[DFT-PBE] Pt2Bi [P4/nmm, No. 129], -1% equibiaxial strain in (100): DOS within ~0.2 eV of EF = 0.496 states/eV per atom, elastic strain energy = 0.579 meV per atom, average in-plane normal stress (+ tensile, − compressive) = -0.465 GPa
[DFT-r2SCAN] HfSn2S5Se, freestanding sheet, +1.5% in-plane biaxial strain: elastic strain energy = 4.770 meV per atom, average in-plane stress (tensile positive) = 1.314 N/m
[HSE06@PBE] ZnTe, +1.5% equibiaxial strain in (110): theoretical band-gap energy = 2.00 eV; vs observed: unstrained ZnTe (F-43m): band gap = 2.26 eV
[DFT-r2SCAN] cubic Laves phase HfMo2, +1% axial strain in the [110] direction: mass per unit volume = 11.42 g/cm3, mean distance to the closest neighbouring atom = 2.814 Å, minimum first-shell distance around Hf = 3.115 Å, maximum distance from Hf to its first-shell neighbors = 3.283 Å, strain averaged over the two transverse directions = -0.332 %; vs observed: unstrained HfMo2 (phase not stated): density = 11.5 g/cm³ (approximate)
[PBE+D3(BJ)] 3R-MoSe2 [R3m, No. 160], (0001)-plane biaxial strain: +1.5%, cell clamped out of plane (remark: without LO-TO splitting): maximum zone-center phonon frequency (no LO-TO splitting) = 341 1/cm; vs observed: MoSe2 (monolayer, P63/mmc): highest zone-centre phonon = 355.1 cm⁻¹ (monolayer, 4 K, near-resonant Raman)
[rSCAN] W4Mo3 [Fmm2], +2% uniaxial strain along [010], other dimensions held: DOS within ~0.2 eV of EF = 0.475 states/eV per atom, elastic strain energy = 9.536 meV per atom, σ_uniaxial (tensile > 0) = 9.676 GPa
[DFT-PBE] Y4Bi3Sb [Pm-3m, No. 221], +4.5% [110]/[001] shear strain (remark: doubtful): elastic strain energy = 2.558 meV per atom
[DFT-HSE06] Y2MnSe4 [Fd-3m, No. 227]: magnetic moment = 0.71 μ_B/atom
[DFT (LDA)] Ba3ZrHf2O9 [P4/mmm], +3% uniaxial strain along [001]: strain averaged over the two transverse directions = -0.549 %
[DFT-PBE] BaCaZr2O6 [P4/mmm]: mass per unit volume = 5.159 g/cm3, mean distance to the closest neighbouring atom = 2.250 Å, lattice parameter along the a axis = 4.187 Å, unit cell dimension c = 8.370 Å, average Ca-site bond length (12 nearest neighbors) = 2.917 Å
[DFT-PBE] In2Ga2P3As [Pm, No. 6], at the lattice parameters of In2Al2P3As: orientationally averaged effective hole mass (harmonic average) = 0.122 m₀
[DFT-r2SCAN] Al2PAs [P3m1], +2% biaxial strain in the (0001) plane: elastic strain energy = 9.808 meV per atom, average in-plane normal stress (+ tensile, − compressive) = 3.512 GPa